With DFT (LDA), we obtain for In6WO12 (R-3, #148) (+3% biaxial strain in the (0001) plane) a calculated bandgap energy of 1.71 eV. With MACE-MPA-0 (machine-learned potential), we obtain for Y2CrCoO6 (P-6m2, #187) a C44 of 76.12 GPa. Calculations on L12 PdCu3 (Pm-3m) (-1% biaxial strain in the (001) plane) with DFT (LDA) yield an average DOS within approximately ±0.2 eV of the Fermi level of 0.362 states/eV per atom, a strain-induced change in total energy of 1.708 meV atom⁻¹ and a mean in-plane stress (negative in compression) of -1.935 GPa. With PET-OMAD-S+D3(BJ) (machine-learned potential), we obtain for HfSSe (P3m1, #156) (+1.5% uniaxial strain along [1-100]) (remark: without LO-TO splitting) an ω_max(Γ) of 304 1/cm. With PW91, we obtain for B1 sodium bromide (remark: without LO-TO splitting) an ω_max(Γ) of 126 1/cm. As measured, NaBr (Fm-3m) has a highest zone-centre phonon of 135 cm⁻¹ (film, far-infrared transmission). Calculations on boron nitride (Fmm2, #42) (-1% uniaxial strain along [010]) with r²SCAN+rVV10 yield a mean atomic volume of 8.8 Å³/atom. As measured, unstrained BN (F-43m) has a volume of 5.91 Å³/atom (diffraction). With PET-MAD-S 1.6+D3(BJ) (machine-learned potential), we obtain for YSc2InN4 (I4/mmm, #139) (remark: without LO-TO splitting) an ω_max(Γ) of 539 1/cm. With DFT-PBEsol, we obtain for AlTaS4 (Cmmm) (-1% uniaxial strain along [100]) a longest S bond length in the first coordination shell of 2.533 angstrom and a mean strain normal to the load axis of 0.148 %. Calculations on HfTaMo2Si4 (Pmmm) with TPSS (remark: doubtful: it includes the strain energy of another functional's geometry) yield a formation enthalpy of -0.24 eV/atom. With DFT-PBEsol, we obtain for TaCoAl (Cmmm, #65) (at 4.5 GPa) a longest Al bond length in the first coordination shell of 2.727 angstrom and a relative volume change of -2.249 %. Calculations on ordered NiGe0.5Si0.5 (Pm, #6) with DFT-PBE yield a formation enthalpy of -0.32 eV/atom. Calculations on ScYOsMg (F-43m, #216) with PET-MAD-S 1.6 (machine-learned potential) yield a compression modulus of 88 GPa. Calculations on ordered In4Sn0.5Si0.5O8 (P-1, #2) (at 6 GPa) with TPSS yield a CBM effective mass of 0.22 m₀. With DFT-r2SCAN, we obtain for zuktamrurite (iron diphosphide) (remark: without LO-TO splitting) an ω_max(Γ) of 497 1/cm. With HSEsol, we obtain for Pb3ZrTi2O9 (Cmmm, #65) a calculated bandgap energy of 3.25 eV. With LAK, we obtain for Ge3Si (P3m1) a formation enthalpy of 0.05 eV/atom. With PBE0, we obtain for RbGeBrI2 (Cm, #8) (+1.2% uniaxial strain along [001]) a calculated minimum direct band gap of 2.123 eV. With GFN1-xTB (tight binding), we obtain for In2Ga5P7 (R3m) (+3% uniaxial strain along [1-100]) a mean atomic volume of 23.6 Å³/atom. With TPSS, we obtain for zinc-blende GaP (F-43m) a mean atomic volume of 20.6 Å³/atom. As measured, it has a volume of 20.24 Å³/atom (diffraction). Calculations on CoFe (P21/m, #11) with RPBE yield a formation enthalpy of -0.05 eV/atom. Calculations on Cu3VSeS3 (R3m, #160) (+1.5% biaxial strain in the (0001) plane) with SevenNet-l3i5 (machine-learned potential) yield a mean atomic volume of 20.7 Å³/atom. Calculations on L12 LuAl3 (Pm-3m, #221) (+2% biaxial strain in the (001) plane) with DFT-r2SCAN yield an average DOS within approximately ±0.2 eV of the Fermi level of 0.329 states/eV per atom, a strain-induced change in total energy of 8.337 meV atom⁻¹ and a mean in-plane stress (negative in compression) of 3.580 GPa. Calculations on MgB2TiO6 (R-3, #148) with MACE-MPA-0 (machine-learned potential) yield a compression modulus of 148 GPa. Calculations on LiSnS3 (P4mm, #99) with DFT-PBEsol yield a formation enthalpy of -0.31 eV/atom.